First-principles data

Crystal & Space group & Case & Method & Calculated smallest direct gap [eV] & measured \\
\hline
GeS & Cmcm, no. 63 & - & r2SCAN+rVV10 & 1.139 & GeS (Pnma): smallest direct gap 1.59 eV (single crystal, 295 K, photoreflectance) \\
Al$_2$GaN$_3$ & I$\bar{4}$m2, no. 119 & - & HSE06@PBE & 4.574 & Al2GaN3 (alloy, P63mc): band gap 4.87 eV (film, optical transmittance and reflectance) \\
Sb$_2$S$_3$ & R$\bar{3}$m, no. 166 & -0.5% biaxial strain in the (0001) plane & PBE+D3 & 0.227 & unstrained Sb2S3 (Pnma): smallest direct gap 1.72 eV (single crystal, direct, optical absorption) \\
tetragonal TiPbO$_3$ & P4mm, no. 99 & - & TPSS & 2.266 & - \\